First-principles data

[ωB97X] BeMg3SeTe3 in Pmm2, no. 25: calculated band gap = 7.17 eV
[revTPSS] AgV in P4/nmm, no. 129 (remark: doubtful: it includes the strain energy of another functional's geometry): energy of formation = 0.22 eV per atom
[HSE06] Cl2CuK in R-3m, no. 166, -1% biaxial strain in the (0001) plane: calculated band gap = 4.76 eV
[MACE-MPA-0 (machine-learned potential)] Na3CdH5 in I4/mcm: energy of formation = -0.12 eV per atom
[PBEsol] B20 GeRu in P2_13, no. 198, -1% uniaxial strain along [111]: energy relative to the unstrained cell = 1.371 meV/atom, uniaxial stress, positive in tension = -3.105 GPa
[EAM (force field)] MoNi2Pt in I-4m2, no. 119: lowest optical phonon at the zone centre (negative if imaginary) = 132.7 cm⁻¹
[r2SCAN] AlAuCu6 in P-6m2, no. 187 (remark: doubtful): density of states within about 0.2 eV of the Fermi level = 0.235 states/eV per atom
[r2SCAN0] chalcopyrite CuGaSe2 in I-42d, at 4 GPa: calculated band gap = 2.49 eV [experiment: CuGaSe2 (chalcopyrite, I-42d) at ambient pressure: band gap = 1.68 eV]
[optB88-vdW] O6Ru2Sr in P-31m, no. 162 (remark: doubtful: the differences between the cells may be largely numerical noise or rounding; without LO-TO splitting): top optical phonon = 639 cm⁻¹ [experiment: highest zone-centre phonon = 632.5 cm⁻¹ (layered hexagonal, Ru honeycomb, powder, 300 K, polarized Raman)]
[PBEsol] Ga3NSb2 in I-4m2, no. 119: volume = 21.7 Å³ per atom
[r2SCAN] Mg6InAl in Amm2: energy of formation = -0.01 eV per atom
[LDA] Hf2O6Ti in P-31m, no. 162: hole mass (harmonic mean over directions) = 0.789 m_e
[PBEsol] Al3MnRh2 in P4/mmm, no. 123: energy of formation = -0.80 eV per atom
[SOGGA] ordered Sn0.2Ge0.8 in R3m, no. 160, at 6 GPa (remark: doubtful: the average over energy may be far from the value at the Fermi level itself, and can even change the other way): density of states within about 0.2 eV of the Fermi level = 0.070 states/eV per atom
[PBEsol] FeGa2Te4 in P-42m, no. 111, -2.4% uniaxial strain along [001] (remark: not the ground state): volume = 28.9 Å³ per atom
[PBEsol] AlAu4Sc in F-43m, no. 216 (remark: without LO-TO splitting): top optical phonon = 253 cm⁻¹
[HSE06] HfWTiN3 in P-3m1: density of states within about 0.4 eV of the Fermi level = 0.362 states/eV per atom
[SevenNet-0 (machine-learned potential)] Fe4ScTi in F-43m, no. 216 (remark: without LO-TO splitting): top optical phonon = 350 cm⁻¹
[r2SCAN+rVV10] Cu3Ni2Zr in P6/mmm, no. 191: volume = 12.9 Å³ per atom
[PBEsol] magnesium indium sulfide in P-42m, no. 111: mean electronic relative permittivity = 5.625, long-wavelength refractive index (mean over directions) = 2.372, birefringence (extraordinary less ordinary index) = -0.081
[PET-OMat-S (machine-learned potential)] CdHfRu2 in P4/mmm, no. 123: elastic constant C44 = 100.9 GPa, Poisson's ratio (Hill average) = 0.307, longitudinal speed of sound in a polycrystal = 4.758 km/s, transverse speed of sound in a polycrystal = 2.512 km/s, elastic Debye temperature = 327.4 K
[HSE06] BaSr2Zn in P4mm: density of states within about 0.2 eV of the Fermi level = 1.105 states/eV per atom
[r2SCAN+D3(BJ)-ATM] tetragonal BaO2 in I4/mmm, +1.5% uniaxial strain along [001]: calculated band gap = 2.76 eV
[rVV10] ordered Sn2Se0.5S2.5 in Pm, no. 6: energy of formation = -0.48 eV per atom
[HSE06] C3Ga4 in R-3m, no. 166, +0.8% biaxial strain in the (0001) plane: lattice constant a = 3.400 Å, lattice constant c = 26.18 Å, density = 5.987 g/cm³, mean distance to the nearest neighbour = 2.014 Å, shortest distance from Ga to its first shell of neighbours = 1.978 Å, longest distance from Ga to its first shell of neighbours = 2.211 Å
[MS0] BaGe3Pd in I4mm, no. 107, -3% uniaxial strain along [110], other dimensions held: density of states within about 0.2 eV of the Fermi level = 0.355 states/eV per atom, energy relative to the unstrained cell = 7.538 meV/atom, uniaxial stress, positive in tension = -4.229 GPa
[B3LYP] AuC6Cu2Na3 in C2/m, no. 12: elastic Debye temperature = 305.6 K
[r2SCAN+rVV10] C4GeMoW2 in P3m1, no. 156, +1% biaxial strain in the (11-20) plane: density of states within about 0.2 eV of the Fermi level = 0.461 states/eV per atom, energy relative to the unstrained cell = 2.698 meV/atom, mean in-plane stress, positive in tension = 3.639 GPa
[HSE06+D3(BJ)] Ge3S3SeTe2 in P31m, no. 157: volume = 21.7 Å³ per atom
[HSE06] ordered CsAuSe0.5Te0.25S0.25 in Imm2, no. 44: energy of formation = -0.84 eV per atom
[PBEsol] In2PSb in Cm: volume = 29.7 Å³ per atom
[evGW0@r2SCAN] BiInNi2Ti2 in I-42d, no. 122: calculated band gap = 0.77 eV